Computed values

tetragonal SrNbIr2Al (I-4m2, No. 119), neutral native niobium interstitial (Nb_{i}), 25-atom cell, from the pure elements / BLYP (remark: doubtful: it includes the strain energy of another functional's geometry) / formation enthalpy: 3.10 eV
tetragonal MnCo4 (I4/m, No. 87), (110) facet, 3.9 Å film / r2SCAN+rVV10 / surface energy σ: 2.72 J m-2
rhombohedral Ba2LaRuO6 (R-3, No. 148), bromine-on-oxygen substitution (BrO), 1 in 18 / r2SCAN (remark: not the ground state) / total magnetic moment per cell: 8 μB / maximum site-projected spin moment: 1.739 μB
orthorhombic SnSi4C2Ge3 (Imm2, No. 44), (100) facet, 7.0 Å film / r2SCAN / average distance from each atom to its closest neighbor: 2.030 Å / film thickness t from the outermost nuclear positions: 6.087 Å / closest atom–atom distance: 1.776 Å
orthorhombic Ag2In3Bi (Fmm2, No. 42), neutral vacant bismuth site (VBi), 36-atom cell, from the pure elements / HSE06 (remark: doubtful: it includes the strain energy of another functional's geometry) / formation enthalpy: 0.43 eV
Pr2O2Te (I4/mmm) / MACE-MPA-0 (machine-learned potential) / volume per atom: 21.7 Å3/atom; vs observed: volume 21.16 Å³/atom (diffraction)
monoclinic Ru16SiGe (C2/m, No. 12) / GFN1-xTB (tight binding) / volume per atom: 14.1 Å3/atom
tetragonal YRuSb2 (P4/nmm, No. 129), (100) facet, 13.0 Å film / PBEsol / DOS within ~0.2 eV of EF: 0.571 states/eV per atom
tetragonal TlHF2 (I4/mcm, No. 140) / PBEsol / ΔEf: -1.73 eV atom⁻¹
AuCu3-type TbTl3 / PBEsol+SOC (remark: not the ground state) / DOS within ~0.4 eV of EF: 1.772 states/eV per atom / maximum site-projected spin moment: 5.591 μB / maximum on-site orbital magnetic moment (absolute value): 1.795 μB
BaAgTeF (P4/nmm), Mn substituting for Ag, 1 in 8 / WC (remark: doubtful: it includes the strain energy of another functional's geometry) / substitution energy E_sub: 1.32 eV
tetragonal InGa3P2As2 (P-4m2, No. 115) / RS-DDH / theoretical largest energy gap near the Fermi level: 1.292 eV / theoretical energy separation between the highest filled and lowest empty states: 1.292 eV
tetragonal Pd2InGa (P4/mmm, No. 123), cadmium-on-indium substitution (CdIn), 1 in 8 / PBEsol / substitution energy E_sub: -0.04 eV
Mg4Au2Sn (R-3m), Pb substituting for Sn, 1 in 4 / HSE06 / substitution energy E_sub: 0.14 eV
AlB2 (P6/mmm), Si substituting for Al, 1 in 8 / OFR2 / DOS within ~0.4 eV of EF: 0.129 states/eV per atom
monoclinic LiTlZnSe2 (C2/m, No. 12), (010) facet, 6.2 Å film / PET-MAD-S 1.6 (machine-learned potential) / surface energy σ: 0.39 J m-2
cubic Mn3Sn (Fm-3m, No. 225) / r2SCAN (remark: not the ground state) / unit-cell parameter a: 6.383 Å / ρ: 7.240 g/cm3 / average distance from each atom to its closest neighbor: 2.764 Å / average bond length from Sn to its 8 closest atoms: 2.764 Å
thortveitite-type Sc2Ge2O7, (110) facet, 5.1 Å film / HSE06 / average distance from each atom to its closest neighbor: 1.797 Å / film thickness t from the outermost nuclear positions: 4.182 Å / closest atom–atom distance: 1.739 Å
monoclinic Mg6SSe5 (C2/m, No. 12), antimony-on-sulfur substitution (SbS), 1 in 4 / r2SCAN / total magnetic moment per cell: 1 μB / maximum site-projected spin moment: 0.346 μB
orthorhombic VRh2 (Pnma, No. 62) / r2SCAN / ΔEf: -0.42 eV atom⁻¹
tetragonal Hf4NbN4 (I4/m, No. 87) / PBEsol / elastic stiffness constant C33: 519.4 GPa / elastic stiffness constant C44: 123.5 GPa / polycrystalline Poisson's ratio ν (Hill average): 0.255 / longitudinal acoustic velocity (polycrystalline average): 5.944 km s⁻¹ / transverse elastic wave velocity in the polycrystal: 3.410 km s⁻¹ / Debye temperature from elastic constants: 487.8 K
cubic ZrRhAs (F-43m, No. 216) / WC / theoretical minimum direct band gap: 1.399 eV
tetragonal Ba2Ag3ZnAl4 (P-4m2, No. 115), neutral zinc on the aluminum site (ZnAl) (site 2 of 3), 40-atom cell / r2SCAN+SOC / DOS within ~0.4 eV of EF: 0.582 states/eV per atom
hexagonal SbSeCl (P6_3mc, No. 186), 2D sheet, 2 layers / SCAN (remark: doubtful) / IP: 6.81 eV
ScTiTaO6 (P42nm) / HSE06 / theoretical minimum direct band gap: 3.977 eV
orthorhombic Zr3Co4Ge4 (Immm, No. 71) / PBEsol / ΔEf: -0.72 eV atom⁻¹
monoclinic Mg4CdHg5Te10 (C2, No. 5) / HSE06 / formation energy referenced to the I-4m2 phases of Mg2Cd3Te5 and Mg2Hg3Te5: 0.871 meV/atom
Pt5In, (010)-oriented slab, about 12 Å thick, with Ni for the outermost Pt / r2SCAN / DOS within ~0.2 eV of EF: 0.882 states/eV per atom / spin polarization near the Fermi level: -57.22 % / maximum site-projected spin moment: 0.841 μB
SrPuO4 (R-3m), S substituting for O (4-fold site), 1 in 16 / PBEsol (remark: doubtful) / c lattice constant: 18.89 Å
rhombohedral Ir2Pd3 (R-3m, No. 166) / PBEsol / bulk modulus K: 265 GPa
V2Pd (Fd-3m), neutral V vacancy, 24-atom cell, Pd-rich / r2SCAN / formation enthalpy: 0.60 eV
orthorhombic CuCoNiS4 (Imma, No. 74), neutral vacant copper site (VCu), 28-atom cell, from the pure elements / r2SCAN / formation enthalpy: 1.33 eV